Computed values

RbKSc<sub>2</sub>P<sub>2</sub>O (I4mm) | HSE06 | calculated direct band gap 0.865 eV
CoAg<sub>8</sub> (I4/mmm) | EAM (force field) | Voigt–Reuss–Hill shear modulus 36.68 GPa | polycrystalline Young's modulus (Hill) 99.25 GPa | C<sub>11</sub> 171.0 GPa | C<sub>12</sub> 64.73 GPa | C<sub>13</sub> 99.75 GPa | C<sub>33</sub> 141.0 GPa
Ni4Cu5Ru3 (P3m1) | MACE-MPA-0 (machine-learned potential) | C<sub>11</sub> 305.9 GPa | C<sub>12</sub> 148.8 GPa | C<sub>13</sub> 107.2 GPa | C<sub>33</sub> 346.5 GPa | C<sub>44</sub> 38.28 GPa
U<sub>2</sub>RuGa<sub>8</sub> (P4/mmm), uniaxial strain ∥ [001]: +1.6% | HSE06 (remark: not the ground state; doubtful) | maximum local spin moment 2.367 μB | E(ε) − E(0) 2.190 meV atom⁻¹ | longitudinal stress in uniaxial tension (+) or compression (−) 2.365 GPa
Mn<sub>2</sub>MoN (P-6m2) | LDA | calculated bandgap 0.00 eV
CrFe<sub>2</sub>Al (F-43m) | LDA (remark: doubtful) | net magnetic moment μ 0.69 μB/atom; vs measured: CrFe2Al (L2_1, Fm-3m): saturation moment per atom 0.417 μB
PrMnSi (P4/nmm) | r2SCAN (remark: 4f moments left out) | density of states within about 0.2 eV of the Fermi energy 0.728 states/eV per atom | spin polarization near the Fermi level -73.45 % | maximum local spin moment 2.250 μB; vs measured: PrMnSi (Pmmn): ordered moment 2.86 μB (for Mn, 2 K, neutron powder diffraction)
Rb<sub>3</sub>ReO<sub>4</sub> (Imm2), +2.4% strain along [001], no Poisson relaxation | PBEsol | energy at which optical absorption first reaches 10 per micrometre 2.725 eV | reflectance at 589 nm 12.02 % | RI at 589 nm 2.021 | k at 589 nm 0.248 | RI at 193 nm 1.431 | k at 193 nm 0.679
MnS2 (R-3m) | LDA | net magnetic moment μ 0.92 μB/atom
C<sub>8</sub>H<sub>6</sub>Se<sub>2</sub> (P2<sub>1</sub>/c), at p = 2 GPa | HSE06+D3 | calculated bandgap 3.06 eV
PICl<sub>6</sub> (P-42<sub>1</sub>m) | SevenNet-l3i5+D3(BJ) (machine-learned potential) | mean atomic volume 30.9 Å³/atom
molybdenum diselenide (MoSe<sub>2</sub>) (P2<sub>1</sub>/m), ε<sub>biax</sub> = -1.2% in the (001) plane | r²SCAN+D3(BJ) | lattice parameter a 5.866 Å | unit-cell parameter b 3.244 Å | c-axis length 6.636 Å | volumetric mass density 6.680 g/cm^3 | average nearest-neighbor distance 2.526 Å | distance from selenium to the closest atom in its first coordination shell 2.490 Å; vs measured: unstrained MoSe2 (2H, P63/mmc): density 6.9 g/cm³
NbW<sub>3</sub>S<sub>4</sub>Se<sub>4</sub> (P-6m2), ε<sub>biax</sub> = -3% in the (0001) plane | r²SCAN+rVV10 | density of states within about 0.4 eV of the Fermi energy 0.253 states/eV per atom
Sc2Bi2Sb2S9 (Cm) | rev-vdW-DF2 | formation energy per atom -0.95 eV/atom
La2ScInO6 (P21/c), at 3 GPa | evGW0@r²SCAN | calculated direct band gap 5.935 eV
FePtNi<sub>14</sub> (Amm2) | r2SCAN | mean atomic volume 11.0 Å³/atom
WPt<sub>3</sub>S<sub>8</sub> (C2/m) | r²SCAN+rVV10 | formation energy per atom -0.46 eV/atom
PbCd<sub>3</sub>S<sub>4</sub> (Pm) | PBEsol | electron effective mass m* 0.27 mₑ
CoPtPdNi (P2/m) | PBEsol | density of states within about 0.2 eV of the Fermi energy 1.326 states/eV per atom | mean carrier speed at the Fermi energy 2.686 10⁵ m/s | spin polarization near the Fermi level -70.79 % | maximum local spin moment 1.941 μB
Zr<sub>6</sub>CuBi<sub>2</sub> (P-62m) | r2SCAN (remark: without LO-TO splitting) | maximum zone-center phonon frequency (no LO-TO splitting) 213 cm^-1
RuCu<sub>3</sub>Ga<sub>5</sub> (I-4m2), at p = 10 GPa | PBEsol (remark: doubtful) | density of states within about 0.2 eV of the Fermi energy 0.406 states/eV per atom
C14H16Cl2N2O6 (P-1), at 4 GPa | r²SCAN+D3(BJ) | mean atomic volume 8.0 Å³/atom; vs measured: C14H16Cl2N2O6 (P-1) at ambient pressure: volume 9.91 Å³/atom (180 K, diffraction)
arsenic monoselenide (AsSe) (P6<sub>3</sub>/mmc), at p = 4.5 GPa | r2SCAN (remark: doubtful: it includes the strain energy of another functional's geometry) | enthalpy relative to the Cmc21 phase 299.6 meV atom⁻¹
RuNi<sub>3</sub>Pt<sub>2</sub> (P3m1) | BLYP | net magnetic moment μ 0.29 μB/atom
zinc aluminate spinel (Fd-3m), ε<sub>biax</sub> = +2.4% in the (111) plane | GW (G0W0 from r²SCAN) | calculated direct band gap 6.304 eV
L10 NiFe (P4/mmm) | EAM (force field) (remark: not the ground state) | mean atomic volume 11.3 Å³/atom; vs measured: volume 11.49 Å³/atom (diffraction)
Hf<sub>4</sub>FeZn<sub>3</sub> (P4/mmm), (001)-layered antiferromagnetic order | r2SCAN | density of states within about 0.4 eV of the Fermi energy 0.481 states/eV per atom | maximum local spin moment 1.609 μB | E − E<sub>FM</sub> (reference started ferromagnetic) 3.92 meV per Fe atom
argon (Ar) (Fm-3m), at p = 4 GPa | r²SCAN+rVV10 (remark: doubtful) | hole conductivity effective mass (directional harmonic mean) 1.530 mₑ
Ba<sub>3</sub>Sc<sub>2</sub>Bi<sub>4</sub> (C2/m), +1.5% biaxial strain in (100), no Poisson relaxation | r2SCAN | average nearest-neighbor distance 3.088 Å | distance from scandium to the closest atom in its first coordination shell 2.817 Å | longest Sc bond length in the first coordination shell 3.030 Å
C15 CaPt<sub>2</sub> | PBEsol | mean atomic volume 18.3 Å³/atom
Ag2InBi3 (Amm2), +0.5% biaxial strain in the (001) plane | MGGAC | density of states within about 0.2 eV of the Fermi energy 0.401 states/eV per atom
La<sub>2</sub>AgAs<sub>2</sub>O (C2/m), uniaxial strain ∥ [001]: +1.6% | B3PW91 | calculated direct band gap 0.860 eV